Calculated properties

| Formula | Symmetry | System | Functional | Room-temperature resistivity [uOhm cm] | experiment |
|---|---|---|---|---|---|
| Ti4AlAsN2 | P-6m2 | - | DFT (r2SCAN) | 38.6 | - |
| tantalum niobium hafnium nitride TaNb2HfN4 | Pmm2 | - | DFT (r2SCAN) | 32.7 | - |
| V2MoSi2 | P4/mbm | - | DFT (r2SCAN) | 57.3 | - |
| lanthanum gold silicide LaAu2Si2 | I4/mmm | - | DFT (PBEsol) | 21.9 | - |
| Ta2Mo4C3N3 | P3m1 | - | DFT (r2SCAN) | 29.1 | - |
| intermetallic Ru7Cu | Cmm2 | - | DFT (PBEsol) | 34.3 | - |
| intermetallic Mg2PtPd | P4/mmm | - | DFT (PBEsol) | 2.9 | - |
| In | I4/mmm | - | DFT (PBEsol) | 7.5 | resistivity 8.37 μΩ cm (A6) |
| LaIrCu | P-6m2 | - | DFT (r2SCAN) | 35.9 | - |
| intermetallic PtCu | P4/mmm | - | DFT (PBEsol) | 6.8 | - |
| intermetallic TaNi3Al2 | P4/mmm | on the lattice of TaIr3Al2 | DFT (r2SCAN) | 27.5 | - |
| PdCoO2 delafossite | - | +1% uniaxial strain along [0001] | DFT (PBEsol) | 4.5 | unstrained PdCoO2 (delafossite, R-3m): resistivity 2.6 μΩ cm (in the basal plane, 300 K, transport) |